Simulation summary

orthorhombic Pb₄S₃Se in Amm2, no. 38 was studied in r²SCAN+rVV10, where its volume equals 27 Å³ per atom.
C22H18O2 in P-1 (at 0.5 GPa) was studied in CHGNet 0.3.0+D3(BJ) (machine-learned potential) (remark: doubtful: it relaxed to a cell whose proportions differ from the given one's by over 8%), where its volume equals 8 Å³ per atom. Experiment gives C22H18O2 (P-1) at ambient pressure a volume of 9.35 Å³/atom (100 K, diffraction).
orthorhombic GaVSe₄ in Pnc2, no. 30 was studied in r2SCAN meta-GGA, where its volume equals 21 Å³ per atom.
Within r2SCAN meta-GGA, orthorhombic V₃CP in Cmcm, no. 63 (-0.5% biaxial strain in the (001) plane) is found to have a volume of 11 Å³ per atom.
trigonal Zr₄SSe₆Te in P3m1, no. 156 was studied in rVV10, where its volume equals 26 Å³ per atom.
tetragonal ZrPtGe₂ in P4/nmm, no. 129 was studied in DFT (PBEsol), where its volume equals 17 Å³ per atom.
Within MACE-MPA-0 (machine-learned potential), TiSn2O6 in P-31m is found to have a volume of 12 Å³ per atom.
orthorhombic NbIrCo₂ in Amm2, no. 38 was studied in DFT (PBEsol), where its volume equals 13 Å³ per atom.